Calculated properties

r2SCAN run on Lu5ScZn5Si in Cmm2 finished: volume = 20.2 Å³ per atom
MACE-MPA-0 (machine-learned potential) run on Al9NiPt5 in R3 finished: volume = 15.8 Å³ per atom
PET-OMat-S (machine-learned potential) run on Y4Ni3PdSi2 in Cm finished: volume = 18.6 Å³ per atom
PBEsol run on Hf2Si in P-62m finished: volume = 18.5 Å³ per atom
PET-OMat-S (machine-learned potential) run on MgLaNi2Ga2 in P-3m1 finished: volume = 18.3 Å³ per atom
r2SCAN run on Pt3Au2Cu4 in C2/m finished: volume = 14.2 Å³ per atom
r2SCAN+rVV10 run on Mn4GaAl5 in C2/m finished: volume = 15.0 Å³ per atom
r2SCAN run on AgCuIn2Te2S2 in Fmm2 finished: volume = 27.1 Å³ per atom
PET-OMAD-S (machine-learned potential) run on Sn3Ge2 in Imm2 finished: volume = 29.6 Å³ per atom
HSE06+D3 run on ZrP2O6F2 in P-3m1 finished: volume = 14.0 Å³ per atom
r2SCAN run on SmH2 in Fm-3m finished: volume = 14.3 Å³ per atom [experiment: volume = 12.95 Å³/atom (diffraction)]
r2SCAN+D3(BJ) run on Zr8CN2 in C2/m finished: volume = 17.7 Å³ per atom
HSE06 run on LaCuSTe in P2_1/c finished: volume = 23.7 Å³ per atom [experiment: volume = 23.46 Å³/atom (153 K, diffraction)]
r2SCAN run on ScLiHfSe4 in Imma finished: volume = 24.2 Å³ per atom
r2SCAN run on ScInMnMoO6 in R3 finished: volume = 11.9 Å³ per atom
r2SCAN run on Ge2Si2C in Cm finished: volume = 16.8 Å³ per atom